With rev-vdW-DF2, we obtain for AlB2N3 in P3m1, No. 156 (P = 1 GPa) (remark: doubtful) a N(E) within ~0.4 eV of E_F of 0.290 states/eV per atom.

Calculations on Fe2Ge3Si in Fmm2, No. 42 (+4.5% shear deformation between [001] and [010]) with PBE yield a N(E) within ~0.4 eV of E_F of 0.424 states/eV per atom and a maximum atom-resolved spin moment of 1.318 μB.

With PBE, we obtain for L12 AgPt3 in Pm-3m, No. 221 a N(E) within ~0.4 eV of E_F of 0.854 states/eV per atom.

Calculations on iron nickel oxide (Fe5NiO8) in R-3m, No. 166 ((10-10) plane strained biaxially by +0.75%) with PBE (remark: not the ground state; doubtful: the run may have ended in a false, metastable or unconverged electronic or spin state) yield a N(E) within ~0.4 eV of E_F of 0.722 states/eV per atom, a spin polarization near the Fermi level of -93.22 %, a maximum atom-resolved spin moment of 3.493 μB, a strain energy E_s of 3.566 meV atom⁻¹ and an average in-plane stress (tensile positive) of 2.133 GPa.

With PBEsol, we obtain for Hg4Cr2As3I3 in Pm, No. 6 ((100) plane strained biaxially by +1.5%) a N(E) within ~0.4 eV of E_F of 0.240 states/eV per atom, a spin polarization near the Fermi level of 68.60 %, a maximum atom-resolved spin moment of 3.767 μB, a strain energy E_s of 1.340 meV atom⁻¹ and an average in-plane stress (tensile positive) of 0.572 GPa.

With LDA (VWN), we obtain for V4GaS8 in F-43m a N(E) within ~0.4 eV of E_F of 0.731 states/eV per atom and a maximum atom-resolved spin moment of 0.000 μB. Measurements on V4GaS8 (R3m) find an ordered moment of 0.3 μB (for V, the larger of two sites' moments, at 1.5 K, by neutron diffraction, on a powder).

Calculations on Sc5Sn3 in P63/mcm with optB88-vdW yield a N(E) within ~0.4 eV of E_F of 0.781 states/eV per atom.

Calculations on lithium iron palladium oxide (Li3Fe3PdO8) in R-3m, No. 166 ((0001) plane strained biaxially by -1.6%) with revTPSS yield a N(E) within ~0.4 eV of E_F of 0.256 states/eV per atom, a spin polarization near the Fermi level of -1.67 % and a maximum atom-resolved spin moment of 4.012 μB.

With r2SCAN, we obtain for tin zinc telluride (SnZnTe2) in I4/mcm, No. 140 a N(E) within ~0.4 eV of E_F of 0.415 states/eV per atom.

Calculations on W3SnS7Se in P3m1, No. 156 (keeping the W3VS7Se lattice) with r2SCAN yield a N(E) within ~0.4 eV of E_F of 0.099 states/eV per atom.

Calculations on ZrCo6Ge3Si3 in P-6m2 with PBEsol (remark: doubtful: the average over energy may be far from the value at the Fermi level itself, and can even change the other way) yield a N(E) within ~0.4 eV of E_F of 0.688 states/eV per atom.

Calculations on MgCo6Si4Ge2 in P3m1, No. 156 ((0001) plane strained biaxially by +1%) with PBEsol yield a N(E) within ~0.4 eV of E_F of 0.505 states/eV per atom, a strain energy E_s of 2.919 meV atom⁻¹ and an average in-plane stress (tensile positive) of 3.980 GPa.

Calculations on nickel palladium rhodium sulfide (NiPdRh4S8) in F-43m, No. 216 ((001) plane strained biaxially by -1.2%) with PBE yield a N(E) within ~0.4 eV of E_F of 0.613 states/eV per atom, a strain energy E_s of 2.568 meV atom⁻¹ and an average in-plane stress (tensile positive) of -1.852 GPa.

Calculations on titanium silicide (TiSi) in Cmcm, No. 63 with PBE yield a N(E) within ~0.4 eV of E_F of 0.588 states/eV per atom.

With PBEsol, we obtain for Ni9Al2Ge in P-3m1 (remark: doubtful) a N(E) within ~0.4 eV of E_F of 0.795 states/eV per atom and a spin polarization near the Fermi level of -20.43 %.

With PBE, we obtain for the Ti-Zr compound TiZr2 in P63/mmc, No. 194 a N(E) within ~0.4 eV of E_F of 1.798 states/eV per atom, a spin polarization near the Fermi level of -3.98 % and a maximum atom-resolved spin moment of 0.719 μB.